Calculated properties

Hg4SeS3 [C2] | r²SCAN | heat of formation -0.2 eV/atom
Mg2OSc6 [P-3m1, #164] | r²SCAN | heat of formation -0.7 eV/atom
B3Mn2 [Cmcm, #63] | r2SCAN+rVV10 | heat of formation -0.4 eV/atom
Co7Ti6 [R-3m, #166] | r²SCAN | heat of formation -0.2 eV/atom
Ba5CrN5 [C2/m, #12] | r²SCAN | heat of formation -0.9 eV/atom
Au3Mg2 [I4/mmm, #139] | r2SCAN+rVV10 | heat of formation -0.5 eV/atom
rhombohedral alite (Ca3O5Si) | r²SCAN | heat of formation -3.3 eV/atom [experiment: formation enthalpy -2929 kJ/mol (hatrurite, 298 K)]
O16ScSn7 [Immm, #71] | r2SCANh | heat of formation -2.0 eV/atom
O4Ti3 [I4/mmm, #139] | r²SCAN | heat of formation -3.0 eV/atom
Al3CuP2Se2 [P-4m2, #115] | r2SCAN+rVV10 | heat of formation -0.7 eV/atom
Ba24LuO36Sr11 [Pmmm, #47], NSP calculation | r2SCAN0 | heat of formation -2.8 eV/atom
SnSb4Te7 [P-3m1] | r2SCAN+rVV10 | heat of formation -0.2 eV/atom [experiment: formation enthalpy -202.4 kJ/mol (powder, 298 K, EMF of concentration cells)]
cubic antiperovskite AsMg3N | r²SCAN | heat of formation -0.9 eV/atom
Ba3N2OZn [P4/mmm, #123] | r2SCAN+rVV10 | heat of formation -1.3 eV/atom
Sb32Sm16WZn7 [I-42m, #121] | r2SCAN+rVV10 | heat of formation -0.8 eV/atom
Ge5Pt2 [C2/c, #15] | r²SCAN | heat of formation -0.2 eV/atom
As2Bi4S3 [P-3m1, #164] | vdW-DF3-opt2 | heat of formation -0.2 eV/atom
Ru4Si3 [Pnma, #62] | r²SCAN | heat of formation -0.5 eV/atom
In20La12O47S [P1, #1] | HSE06 | heat of formation -2.3 eV/atom
AsLaO4 [P21/c, #14] | r2SCAN+rVV10 | heat of formation -2.5 eV/atom [experiment: formation enthalpy -2.6894 eV/atom (298 K)]
NaO6TaW [Imma, #74] | r2SCAN+rVV10 | heat of formation -2.6 eV/atom
NiO3Sr [Pm-3m, #221] | r²SCAN | heat of formation -1.7 eV/atom
BiSb2Te3 [P-3m1, #164] | r²SCAN | heat of formation -0.2 eV/atom
Ag3Te3Y [R-3, #148] | r2SCAN+rVV10 | heat of formation -0.6 eV/atom
KTmBr4 [C2/c] | r2SCAN+rVV10 | heat of formation -2.0 eV/atom
In2O6SnZn [Ibca, #73] | HSE06 | heat of formation -1.6 eV/atom
InSb2S4I [C2/m] | HSE06+D3 | heat of formation -0.4 eV/atom
BaPd(SeO3)2 [C2/c] | r²SCAN | heat of formation -1.4 eV/atom
GaTi8Nb8Sb7O48 [P1] | r2SCANh | heat of formation -2.6 eV/atom
MnV [Pm-3m, #221] | r²SCAN | heat of formation -0.2 eV/atom
CaSc5Pd6 [P4/mmm] | r²SCAN | heat of formation -0.9 eV/atom
CuI12Y7 [R-3, #148] | r2SCAN+rVV10 | heat of formation -1.4 eV/atom